DFT results

| compound | symmetry | case | method | calculated band gap Eg [eV] | experimental value |
|---|---|---|---|---|---|
| trigonal Se | P3121 | +3% uniaxial strain along [0001] | r²SCANh | 1.22 | unstrained Se (hexagonal selenium, P3121): band gap = 1.8 eV (quoted experimental value) |
| MgHgZn3Se5 | R3m | - | r²SCANh | 1.36 | - |
| ordered Sn0.25Si0.25Ge0.5 | P3m1, trigonal | under biaxial strain of +3% in the (0001) plane | HSE06 | 0.00 | - |
| cubic Li3Bi | Fm-3m | - | r2SCAN | 0.82 | band gap = 0.7 eV (thermal gap) |
| GaAlN2 | P3m1 | -2.4% biaxial strain in the (10-10) plane | LC-ωPBE | 9.87 | - |
| Ca2CdO3 | Immm | - | PBEsol+U | 0.91 | - |
| Ta3VMo2 | P4/mmm, tetragonal | - | HISS+SOC | 0.00 | - |
| CaTiIr2 | P4/mmm | - | PBEsol | 0.00 | - |
| GaAsSiS | P3m1, trigonal | - | PBEsol0 | 2.33 | - |
| MnGaSi | I4/mmm, tetragonal | under biaxial strain of -1% in the (001) plane | HISS | 0.00 | - |
| MnFe2Si3 | Cmmm, orthorhombic | - | PBEsol | 0.00 | - |
| TaPt2S3Se3 | Cm, monoclinic | - | LDA (VWN) | 0.00 | - |
| MoOBr2I2 | C2/m, monoclinic | under biaxial strain of +1.5% in the (001) plane | PBEsol+DMFT | 0.00 | - |
| YCu2GeSi | I4mm, tetragonal | - | HSE06 | 0.00 | - |
| HfPt4 | I4/m, tetragonal | fixed VPt4 cell | HSE06 | 0.00 | - |
| ZnCdN4F4 | C2/m, monoclinic | - | r²SCAN+D3(BJ) | 4.91 | - |
| Ca2AlGaSb2O10 | C2, monoclinic | - | PBEsol | 2.75 | - |
| calcium peroxide | C2/c, monoclinic | - | DD-RSH-CAM | 7.81 | - |
| SrTaN2 | R-3m, rhombohedral | - | LDA | 0.00 | - |
| IrPS | P213, cubic | [001] axis strained uniaxially by +1.2% | evGW0@r²SCAN | 2.26 | - |
| TiSnO4 | I-4m2, tetragonal | superlattice, 1/1 stacking | mTASK | 3.44 | - |
| Mg3Y3ZnSi2 | P-62m, hexagonal | - | WC | 0.00 | - |
| ZrV2C2 | Immm, orthorhombic | - | r²SCAN+SOC | 0.00 | - |
| ZnCrO3 | R-3, rhombohedral | - | PBEsol | 0.00 | - |
| GaAl4BAs6 | Cm, monoclinic | fixed GaAl4BP6 cell | LC-ωPBE | 5.82 | - |
| rhombohedral boron nitride | - | [11-20] axis strained uniaxially by -3% | GFN1-xTB (tight binding) | 4.07 | unstrained BN (3-layer polytype, R3m): optical gap = 5.95 eV (8 K, micro-photoluminescence) |
| Na2HgBr2I2 | P1, triclinic | - | HSE03+SOC | 3.03 | - |
| RbScF2Br2 | P4/mmm, tetragonal | - | DD-RSH-CAM | 7.57 | - |
| Be3Hg2ZnS6 | P3m1, trigonal | under biaxial strain of -3.6% in the (0001) plane | LDA | 0.00 | - |
| MnAgZnIn | P4mm, tetragonal | [110] axis strained uniaxially by -2.25% | LDA | 0.00 | - |
| CaF2 | Fm-3m | - | PBEsol0 | 10.14 | band gap = 12.0 eV (298 K) |
| scheelite-type lutetium orthovanadate | I41/a, tetragonal | - | RS-DDH+SOC | 4.58 | LuVO4 (I41/amd): optical gap = 3.76 eV (at an unstated temperature, by optical absorption, on a single crystal) |